lithium hydride (LiH) (space group No. 225)
functional: DFT-r2SCAN
V/N: 8.2 Å³/atom
lab value: volume 8.16 Å³/atom (diffraction)

AlInAsP (space group No. 156)
functional: DFT-PBE
remark: without LO-TO splitting
ω_max(Γ): 396 cm-1

MoTiSe4 (space group No. 187), on the lattice of WMoSe4
functional: rev-vdW-DF2
average distance from each atom to its closest neighbor: 2.536 angstrom
mean distance between the titanium site and the 6 closest atoms: 2.533 angstrom

In2AsSb (space group No. 115), +2% biaxial strain in the (001) plane
functional: PET-OMAD-S (machine-learned potential)
elastic strain energy: 4.501 meV/atom
mean in-plane stress σ_∥ (positive = tensile): 1.125 GPa

κ-Co3AlC
functional: MACE-MPA-0 (machine-learned potential)
longitudinal sound speed in the polycrystalline material: 7.089 km s⁻¹
polycrystalline transverse sound velocity: 3.785 km s⁻¹
elastic Debye temperature θ_D: 578.8 K

MgCuO2 (space group P4/nmm), on the lattice of MgSnO2
functional: rev-vdW-DF2
average distance from each atom to its closest neighbor: 1.976 angstrom
mean distance between the copper site and the 4 closest atoms: 1.982 angstrom

sapphire (aluminum(III) oxide)
functional: rigid-ion Morse (force field)
V/N: 8.3 Å³/atom
lab value: volume 8.47 Å³/atom (300 K, diffraction)

Mo7WN8 (space group No. 10), +3% uniaxial strain along [100]
functional: DFT-PBE
lattice constant a: 5.106 angstrom
lattice parameter b: 2.835 angstrom
lattice parameter c: 11.37 angstrom
theoretical density: 9.761 g/cm^3
average distance from each atom to its closest neighbor: 2.170 angstrom
minimum distance from N to its nearest neighbors: 2.151 angstrom

orthorhombic CaTiO3 (space group Pnma)
functional: DFT-r2SCAN
remark: doubtful
hole effective mass (harmonic mean over directions): 1.125 mₑ

Zn2TeS (space group No. 123)
functional: DFT-PBE
V/N: 20.5 Å³/atom

rock-salt indium mononitride (space group No. 225)
functional: DFT-r2SCAN
remark: without LO-TO splitting
ω_max(Γ): 283 cm-1
lab value: InN (F-43m): highest zone-centre phonon 457 cm⁻¹ (film, Raman scattering)

Li2RhAl (space group F-43m), +1.2% uniaxial strain along [110]
functional: SCAN
electronic density of states near the Fermi level (within about 0.2 eV): 0.314 states/eV per atom
⟨v_F⟩: 8.164 10⁵ m/s

Zn2BVO6 (space group No. 146)
functional: DFT-PBEsol
hole effective mass (harmonic mean over directions): 2.146 mₑ

Zr2CN (space group No. 12)
functional: DFT-PBE
electronic density of states near the Fermi level (within about 0.4 eV): 0.264 states/eV per atom
energy relative to the ordered C2/m structure: 0.578 meV/atom

ZrHfSe4, two-dimensional (2D) nanosheet
functional: DFT-PBE
ionisation energy: 5.59 eV

ZrSi5N8 (space group No. 82)
functional: DFT (LDA)
lowest ω_opt(Γ) (< 0 if imaginary): 39.23 cm-1
mean clamped-ion dielectric constant: 5.426
polarization-averaged long-wavelength refractive index: 2.329
n_e − n_o: 0.024

InKCs2I6 (space group No. 225)
functional: DFT-PBEsol
computed minimum direct band gap: 1.301 eV

InScN2 (space group No. 123), +2% uniaxial strain along [001]
functional: DFT-PBEsol
lattice constant a: 3.197 angstrom
lattice parameter c: 4.692 angstrom
theoretical density: 6.502 g/cm^3
average distance from each atom to its closest neighbor: 2.261 angstrom
minimum distance from Sc to its nearest neighbors: 2.261 angstrom
distance from scandium to the furthest atom in its first coordination sphere: 2.346 angstrom

rock-salt BaS (space group Fm-3m), -1% uniaxial strain along [110]
functional: B3LYP
computed E_g: 3.57 eV
lab value: unstrained BaS (Fm-3m): optical gap 3.88 eV (at an unstated temperature)

tin(II) oxide (SnO), two-dimensional (2D) nanosheet, +0.8% biaxial strain in its plane
functional: DFT-PBEsol
lowest ω_opt(Γ) (< 0 if imaginary): 94.44 cm-1

WMo3N4 (space group P-6m2), -3% biaxial strain in the (0001) plane
functional: MACE-MPA-0 (machine-learned potential)
V/N: 9.5 Å³/atom

W4ZrHf (space group No. 216)
functional: SevenNet-l3i5 (machine-learned potential)
enthalpy of formation: -0.18 eV atom⁻¹

rhombohedral indium(II) selenide, +1% biaxial strain in the (0001) plane
functional: PET-MAD-S 1.6+D3(BJ) (machine-learned potential)
V/N: 29.6 Å³/atom

B11 AgZr
functional: DFT-PBEsol
bulk elastic modulus: 121 GPa

SnGeSi14 (space group No. 115)
functional: DFT-PBE
enthalpy of formation: 0.05 eV atom⁻¹

Al2GaInO6 (space group No. 8), -2% uniaxial strain along [100]
functional: SevenNet-0 (machine-learned potential)
elastic strain energy: 1.093 meV/atom
longitudinal stress in uniaxial tension (+) or compression (−): -1.408 GPa

LaTbTe6, two-dimensional (2D) nanosheet
functional: DFT-PBEsol
lattice constant a: 4.327 angstrom
average distance from each atom to its closest neighbor: 3.122 angstrom
thickness excluding van der Waals radii: 9.180 angstrom
minimum distance from Te to its nearest neighbors: 3.060 angstrom
distance from tellurium to the furthest atom in its first coordination sphere: 3.356 angstrom

AuCuO2 (space group No. 166), at 8 GPa
functional: DFT-r2SCAN
V/N: 11.2 Å³/atom

KLaTi2O6 (space group Amm2), at 8 GPa
functional: GW (G0W0@PBE)
computed minimum direct band gap: 3.592 eV

ZnCd2MgO4 (space group No. 6)
functional: MACE-MPA-0 (machine-learned potential)
V/N: 14.4 Å³/atom

rock-salt hafnium(III) nitride
functional: DFT-PBEsol
V/N: 11.4 Å³/atom
lab value: volume 11.53 Å³/atom (diffraction)

TiGa3 (space group Pm-3m), on the lattice of ScGa3
functional: DFT-r2SCAN
average distance from each atom to its closest neighbor: 2.882 angstrom
mean distance between the titanium site and the 12 closest atoms: 2.882 angstrom